formula; symmetry; case; method; remark; result; experimental value
Ba3Zr2SnO9; Cmmm, orthorhombic; -; LDA; doubtful; m_h* (harmonic average over directions) 1.129 m₀; -
ordered GaSe0.125S0.875; -; isolated sheet; PBEsol; doubtful; ionization potential (IP) 6.21 eV; -
ordered Bi2Te1.5Se1.5; R-3m, rhombohedral; -; PBE+D3(BJ); -; "crystal density 7.854 g cm⁻³; mean distance to the closest neighbouring atom 3.004 Å; length of lattice vector a 4.271 Å; c-axis lattice parameter 58.45 Å; mean Te–neighbor distance (3 nearest neighbors) 3.101 Å; mean Se–neighbor distance (3 nearest neighbors) 2.956 Å"; -
corundum-type In2O3; R-3c; (0001) surface, 12.1 Å film; MACE-MPA-0 (machine-learned potential); -; γ_surf 1.15 J/m2; -
Cs2AgAlCl6; Fm-3m, cubic; neutral Cs monovacancy (V_Cs), calculated in a cell of 40 atoms; r²SCAN; -; largest local spin magnetic moment μ_spin 0.118 μ_B; -
WTiSi2; Imm2; neutral O interstitial, 32-atom cell, from the pure elements; PBEsol; doubtful: it includes the strain energy of another functional's geometry; E_form -1.00 eV; -
Cu2Sb-type MnAlGe; P4/nmm; -; LDA; -; "density of states N(E) averaged over approximately E_F ± 0.2 eV 0.635 states/eV per atom; spin polarisation in the vicinity of the Fermi level -62.63 %; largest local spin magnetic moment μ_spin 1.627 μ_B"; ordered moment 1.4 μB (powder, for Mn, neutron diffraction)
Si4C3Ge; Cm, monoclinic; (010) facet, 6.4 Å thin film; PBEsol; -; CBM depth below vacuum 4.37 eV; -
Si2CGe; R3m, rhombohedral; neutral C-on-Ge antisite defect (C_Ge) (site 1 of 2), 32-site supercell, all Δμ = 0 relative to the elemental phases; LDA; doubtful: it includes the strain energy of another functional's geometry; E_form -0.67 eV; -
ordered Hf0.5Ti0.5Si2; Amm2, orthorhombic; -; revTPSS; -; density of states N(E) averaged over approximately E_F ± 0.4 eV 0.282 states/eV per atom; -
A15 Nb3Ga; Pm-3n, cubic; Hf dopant on a Nb site (Hf_Nb), substitution level 1/24; PBE; -; energy of substitution 0.02 eV; -
BaCd2P2; P-3m1, trigonal; Sn dopant on a P site (Sn_P), substitution level 1/12; PBEsol; -; energy of substitution 1.60 eV; -
4H-copper; P6_3/mmc, hexagonal; neutral monovacancy (V_Cu) (site 1 of 2), calculated in a cell of 36 atoms; rSCAN; -; density of states N(E) averaged over approximately E_F ± 0.4 eV 0.275 states/eV per atom; -
LaSO; Cmce; (110) surface, 5.4 Å film; PBEsol; -; γ_surf 0.96 J/m2; -
HgZn2SeTe2; Cm, monoclinic; neutral Hg-on-Se antisite defect (Hg_Se), biaxially strained by +4.5% in the (10-10) plane (ordered-cell indices), supercell of 24 atoms; HSE06; doubtful; computed largest E_g near the Fermi energy 0.413 eV; -
orthorhombic TiNiSi; Pnma; (001) surface, 7.0 Å film; PBEsol; -; γ_surf 2.89 J/m2; -
TiNiGeSi; Pmn2_1, orthorhombic; -; LDA; -; density of states N(E) averaged over approximately E_F ± 0.2 eV 0.327 states/eV per atom; -
PtNiSi2; Pmc2_1, orthorhombic; -; r²SCAN; -; volume per atom 13.5 Å^3/atom; -
TiNbO4; I-4m2, tetragonal; (100) facet, 3.9 Å thin film; PBEsol; -; γ_surf 0.61 J/m2; -
CrFeO3; R32, rhombohedral; neutral Cr monovacancy (V_Cr), calculated in a cell of 40 atoms; PBEsol; -; "mean outward displacement of first-shell atoms from the defect site 0.165 Å; max. displacement of host atoms 0.211 Å"; -
InGa2Al5N8; P-42m, tetragonal; neutral In-on-Al antisite defect (In_Al) (site 2 of 2), calculated in a cell of 32 atoms; PBE; -; "computed largest E_g near the Fermi energy 2.185 eV; computed energy of the lowest unoccupied state relative to the highest occupied state 2.185 eV"; -
In2Ga3AlSb6; P3m1, trigonal; neutral Ga monovacancy (V_Ga) (site 2 of 3), calculated in a cell of 36 atoms; PBE; -; "mean outward displacement of first-shell atoms from the defect site -0.334 Å; max. displacement of host atoms 0.719 Å"; -
Ti2ZrCN2; I4mm, tetragonal; (110) facet, 6.6 Å thin film; PBEsol; -; γ_surf 1.55 J/m2; -
yttrium monoselenide; I4/mmm, tetragonal; neutral interstitial Y (Y_i), 32-atom supercell at -2% equibiaxial strain parallel to (001), Y-rich growth conditions; LDA; doubtful: it includes the strain energy of another functional's geometry; E_form 5.93 eV; -